Simulation summary

Compound & Symmetry & Case & Method & Remark & Result & lab value \\
\hline
B$_{2}$Al$_{4}$PAs$_{5}$ & Cm, #8 & - & DFT (PBEsol) & - & average B-site bond length (4 nearest neighbors) 2.143 Å & - \\
ordered AlP$_{0.2}$As$_{0.4}$Sb$_{0.4}$ & R3m, #160 & in the Ga$_{5}$PAs$_{2}$Sb$_{2}$ lattice & DFT (PBEsol) & - & harmonic mean of the directional hole effective masses 0.235 m₀ & - \\
Fe$_{2}$CoNi & P$\bar{6}$m2, #187 & biaxially strained by +2% in the (11$\bar{2}$0) plane & MS2 & - & magnetic moment 1.90 Bohr magnetons per atom & - \\
monoclinic sodium hydroxide & - & biaxially strained by +1% in the (001) plane & DFT (PBEsol) & - & volume per atom 10.5 A^3/atom & unstrained NaOH (P21/m): volume 10.98 Å³/atom (diffraction) \\
ordered PbHf$_{0.5}$Ti$_{0.5}$O$_{3}$ & Pmm2, #25 & - & MACE-MPA-0+D3(BJ) (machine-learned potential) & - & formation energy per atom -2.65 eV atom⁻¹ & - \\
ordered W$_{0.5}$Mo$_{0.5}$O$_{3}$ & Pmm2, #25 & biaxially strained by -3% in the (001) plane & DFT (PBEsol) & - & unit-cell parameter a 3.657 Å; cell parameter along the b axis 7.273 Å; c-axis lattice parameter 4.095 Å; D$_{calc}$ 5.729 g/cc; mean nearest-neighbor separation 1.792 Å; shortest W–neighbor distance in the first coordination shell 1.746 Å & - \\
rock-salt CdS & Fm-3m & +4.5% biaxial strain in the (001) plane, other dimensions held & DFT (PBEsol) & - & strain energy E$_{s}$ 39.41 meV per atom; mean in-plane stress (negative in compression) 6.534 GPa & - \\
Pb2SiSe4 & P21/c & +1% uniaxial strain along [001] & HSE06@PBE & - & calculated E$_{g}$ 2.33 eV & - \\
Mo$_{2}$AuGa & P4/mmm, #123 & - & DFT (PBEsol) & - & D(E) averaged from about 0.2 eV below to about 0.2 eV above E$_{F}$ 0.639 states/eV per atom; average Fermi velocity 4.002 10⁵ m/s & - \\
LaTiAl2O6 & P4/mmm & - & DFT (PBE) & - & D(E) averaged from about 0.2 eV below to about 0.2 eV above E$_{F}$ 0.194 states/eV per atom; spin polarisation in the vicinity of the Fermi level 99.99 %; largest local magnetic moment (spin contribution) 0.963 μ_B & - \\
ScGa$_{2}$AlO$_{6}$ & R3, #146 & biaxially strained by -2.25% in the (0001) plane & DFT (PBEsol) & - & softest optical mode frequency at q = 0 (negative if unstable) 177.6 1/cm; average high-frequency dielectric constant 4.167; polarization-averaged long-wavelength refractive index 2.041; optical anisotropy Δn (n$_{e}$ − n$_{o}$) -0.029 & - \\
bismuth niobate & I$\bar{4}$m2, #119 & at 15 GPa & DFT (PBE) & - & volume per atom 14.7 A^3/atom & BiNbO4 (P-1) at ambient pressure: volume 13.55 Å³/atom (diffraction) \\
orthorhombic tridymite (silica) & C222$_{1}$, #20 & +3% [010] uniaxial strain & DFT (PBE) & - & calculated minimum direct band gap 5.572 eV & unstrained SiO2 (P42/mnm): optical gap 8.75 eV (single crystal, 290 K, optical absorption threshold) \\
tungsten triselenide & P6/mmm, #191 & - & PET-OMAD-S (machine-learned potential) & - & volume per atom 31.5 A^3/atom & - \\
cesium hexachlorotitanate & Fm$\bar{3}$m, #225 & at 6 GPa & r2SCAN meta-GGA & - & calculated E$_{g}$ 2.48 eV & Cs2TiCl6 (Fm-3m): optical gap 2.54 eV (film, optical absorption onset) \\
delta′-Ti2N & I41/amd & -1.5% biaxial strain in the (100) plane, other dimensions held & GFN1-xTB (tight binding) & - & strain energy E$_{s}$ 6.048 meV per atom; mean in-plane stress (negative in compression) -6.541 GPa & - \\
ZrSSe & - & sheet, -0.8% biaxial strain in its plane & vdW-DF-C09 & doubtful & valence band maximum below the vacuum level 5.66 eV & - \\
NaCdP & P6$_{3}$mc, #186 & - & DFT-LDA & - & D$_{calc}$ 3.859 g/cc; mean nearest-neighbor separation 2.593 Å; unit-cell parameter a 4.267 Å; c-axis lattice parameter 9.081 Å; average Cd-site bond length (3 nearest neighbors) 2.480 Å & - \\
eta2-AlCu & - & - & DFT (PBEsol) & - & unit-cell parameter a 11.96 Å; cell parameter along the b axis 4.056 Å; c-axis lattice parameter 6.833 Å; D$_{calc}$ 5.524 g/cc; mean nearest-neighbor separation 2.444 Å; lattice parameter β (conventional cell) 124.8 ° & density 5.31 g/cm³ (η) \\
monoclinic HfO2 & P21/c & - & DFT (PBE) & - & D$_{calc}$ 9.850 g/cc; mean nearest-neighbor separation 2.087 Å; unit-cell parameter a 5.161 Å; cell parameter along the b axis 5.212 Å; c-axis lattice parameter 5.353 Å; lattice parameter β (conventional cell) 99.66 ° & density 10.108 g/cm³ (monoclinic, baddeleyite type, 298 K, X-ray density), a = 5.117, b = 5.175, c = 5.291 Å (on the paper's own axes) \\
3R-MoSSe & R3m, #160 & - & GW (G0W0@PBE) & - & calculated minimum direct band gap 2.148 eV & - \\
SnHfO$_{4}$ & Cmmm, #65 & - & PET-OMat-S (machine-learned potential) & - & volume per atom 12.7 A^3/atom & - \\
ordered Ti$_{0.5}$Hf$_{0.5}$O$_{2}$ & F$\bar{4}$3m, #216 & +1% biaxial (001) strain at constant perpendicular cell length & DFT (PBEsol) & - & mean nearest-neighbor separation 1.837 Å; shortest Hf–neighbor distance in the first coordination shell 1.943 Å; maximum distance from Hf to its first-shell neighbors 1.943 Å & - \\
ordered SnS$_{1.25}$Se$_{0.75}$ & R3m, #160 & -2.25% axial strain along [1$\bar{1}$00] at fixed cross-section & DFT (PBEsol) & - & calculated minimum direct band gap 0.358 eV & unstrained SnS1.25Se0.75 (alloy, P-3m1): optical gap 1.71 eV (300 K, piezoreflectance) \\
AlGaSe$_{3}$ & R32, #155 & - & DFT-LDA & - & G$_{Hill}$ 33.99 GPa; modulus of elasticity (Hill average) 89.29 GPa; C11 133.7 GPa; C12 62.62 GPa; C13 47.00 GPa; C33 138.0 GPa & - \\
AuCu2 & P-3m1 & -3% uniaxial strain along [0001] & revPBE & doubtful & strain energy E$_{s}$ 6.243 meV per atom & - \\
ordered Sn$_{0.5}$Ge$_{0.5}$Bi$_{2}$Te$_{4}$ & C2/m, #12 & -2.25% biaxial (001) strain at constant perpendicular cell length & DFT (PBE) & - & mean nearest-neighbor separation 3.030 Å; shortest Te–neighbor distance in the first coordination shell 2.962 Å; maximum distance from Te to its first-shell neighbors 3.350 Å & - \\
Pb4SSeTe2 & R3m & - & HSE06 hybrid DFT & doubtful: the step to a band edge, which was taken from another method's bands, may not hold here & calculated minimum direct band gap 0.799 eV & - \\
TiCr$_{2}$Ge$_{6}$ & C222, #21 & - & BLYP & - & D(E) averaged from about 0.2 eV below to about 0.2 eV above E$_{F}$ 0.491 states/eV per atom; spin polarisation in the vicinity of the Fermi level 10.01 %; largest local magnetic moment (spin contribution) 1.617 μ_B & - \\
In$_{2}$CO & R3m, #160 & - & SevenNet-l3i5 (machine-learned potential) & - & formation energy per atom -0.18 eV atom⁻¹ & - \\
Sc3Zr2Co & P63/mmc & - & DFT (PBE) & - & unit-cell parameter a 6.146 Å; c-axis lattice parameter 7.682 Å & - \\
zinc-blende InP & F-43m & - & PW91 & - & harmonic mean of the directional hole effective masses 0.096 m₀ & hole mass 0.4 m_e (sphalerite) \\